First-principles data

PBEsol+DMFT gives PtPd2 [I4/mmm] a largest local d moment surviving at long times in the paramagnet of 0.100 μB, a max. d-shell μ_inst of 0.741 μB and a quasi-particle mass in units of the bare band mass of 1.114. HSE06 hybrid DFT gives BiFeTe [P2_1/c] an E_f of 0.33 eV per atom. r2SCAN meta-GGA predicts that Al2In2P3As [R3m] (+2% [0001] uniaxial strain) has an atomic volume of 23.9 Å^3/atom. HSE06 hybrid DFT gives AlNaSe2 [C2/c] an atomic volume of 25.6 Å^3/atom. HSE06 hybrid DFT predicts that K2RbGd3S6 [C2/m] (remark: doubtful: the k-points may have missed a band edge, or a crossing of bands) has a calculated electronic band gap of 3.25 eV. DFT (PBEsol) gives In3Zn3La3Eu2Ca [Imm2] a magnetic moment of 1.22 μB per atom. r2SCAN meta-GGA gives Sc3C2 [R-3c] an atomic volume of 15.2 Å^3/atom. r2SCAN+D4 predicts that Sr2OI2 [Ibam] ((100) in-plane biaxial strain of +2%) (remark: without LO-TO splitting) has a highest-frequency Γ mode without LO–TO splitting of 442 1/cm. PET-MAD-S 1.6 (machine-learned potential) gives Zn4MgSe4Te [Imm2] an atomic volume of 24.6 Å^3/atom. r2SCAN meta-GGA gives Zn3BeSe3Te [P3m1] a crystallographic density D_x of 5.183 g/cc, an average nearest-neighbor distance of 2.399 Å, a cell length a of 3.998 Å, a c-axis length of 13.19 Å and an average of the 4 shortest interatomic distances from the Be site of 2.359 Å. r2SCAN+D3(BJ) gives Sr2H4Se3S [Cm] a crystallographic density D_x of 3.135 g/cc, an average nearest-neighbor distance of 1.748 Å, a cell length a of 14.60 Å, a cell parameter along the b axis of 4.775 Å, a c-axis length of 8.258 Å and a ∠(a, c) of the conventional cell of 124.4 degrees. DFT (PBEsol) predicts that Mg2ScSb [P4/mmm] has a ρ(300 K) of 19.8 uOhm cm. PET-OMAD-S (machine-learned potential) predicts that Mg6InAl [Amm2] has an E_f of -0.02 eV per atom. r2SCAN meta-GGA gives Ba6Se3TeS2 [C2/m] ((001) in-plane biaxial strain of -3%) a static ε_r of 12.9. r2SCAN meta-GGA gives B2 MgAu [Pm-3m] an atomic volume of 17.5 Å^3/atom. Measurements on it find a volume of 17.31 Å³/atom (diffraction). r2SCAN meta-GGA predicts that rhombohedral LaAlO3 [R-3c] (+2% uniaxial strain along [11-20]) has a cell length a of 5.362 Å, a c-axis length of 13.08 Å, a crystallographic density D_x of 6.459 g/cc, an average nearest-neighbor distance of 2.025 Å, a shortest center-to-vertex distance in the O coordination polyhedron of 1.892 Å and a longest O bond length in the first coordination shell of 1.920 Å. Measurements on unstrained LaAlO3 (perovskite, R-3c) find a density of 6.532 g/cm³ (from unit-cell volume). Measurements on unstrained LaAlO3 (rhombohedrally distorted perovskite, R-3c) find a = 3.79 Å (pseudo-cubic cell). DFT (PBEsol) predicts that Ga5N2As2Sb [R3m] (-1% biaxial strain in the (0001) plane) has a total energy per atom referenced to zero strain of 1.886 meV/atom and an average in-plane stress (σ_xx + σ_yy)/2 (tensile > 0) of -1.637 GPa. r2SCAN meta-GGA gives AlGaInP3 [Cmc2_1] a calculated smallest direct gap of 1.660 eV. PET-MAD-S 1.6 (machine-learned potential) predicts that WMoSi4 [Cmmm] has a bulk modulus of 197 GPa. DFT (PBEsol) predicts that wurtz-stannite CdAg2SiS4 (+2.4% biaxial strain in (010), no Poisson relaxation) has a total energy per atom referenced to zero strain of 10.75 meV/atom and an average in-plane stress (σ_xx + σ_yy)/2 (tensile > 0) of 3.182 GPa. HISS predicts that Ti3Si [Pm-3n] (keeping the V3Si lattice) has a density of states within about 0.2 eV of the Fermi energy of 0.839 states/eV per atom. HSE06 hybrid DFT predicts that CoFeB2 [Imm2] (keeping the FeRuB2 lattice) has a calculated electronic band gap of 0.00 eV. r2SCAN+D4 gives pyrite-type ZnO2 ((110) in-plane biaxial strain of +0.5%) an atomic volume of 9.6 Å^3/atom. TASK predicts that Sc3InBN5 [Imm2] has an electron band mass of 1.71 m₀. MACE-MPA-0 (machine-learned potential) gives RhMnTiGe [F-43m] a bulk modulus of 172 GPa. EV93 predicts that Ga2Ba2O5 [C2/m] has an electron band mass of 0.39 m₀. PET-OMAD-S (machine-learned potential) gives Ga5Al2P4As3 [R3m] an E_f of -0.40 eV per atom. r2SCAN+SOC gives GaZnTiTa [I-4m2] (keeping the ZrTiZnGa lattice) a density of states within about 0.2 eV of the Fermi energy of 0.598 states/eV per atom and an average v_F of 4.165 10⁵ m/s. HSE06 hybrid DFT gives AlIn2ScN4 [Cmmm] (at 1.5 GPa) a longest N bond length in the first coordination shell of 2.360 Å and a relative volume change of -0.684 %. DFT (PBEsol) predicts that BiSrLi [P6_3/mmc] (remark: doubtful) has a one-third of the trace of the high-frequency dielectric tensor of 12.79 and a static refractive index n(0) averaged over directions of 3.577. r2SCAN meta-GGA gives Cd3Mg2S5 [R-3m] ((10-10) in-plane biaxial strain of -1%) a total energy per atom referenced to zero strain of 1.898 meV/atom and an average in-plane stress (σ_xx + σ_yy)/2 (tensile > 0) of -1.603 GPa. MACE-MPA-0+D3(BJ) (machine-learned potential) gives Mg2BrI3 [Pm] (+1.5% [010] uniaxial strain) a total energy per atom referenced to zero strain of 1.012 meV/atom and a uniaxial stress (tension positive) of 0.652 GPa.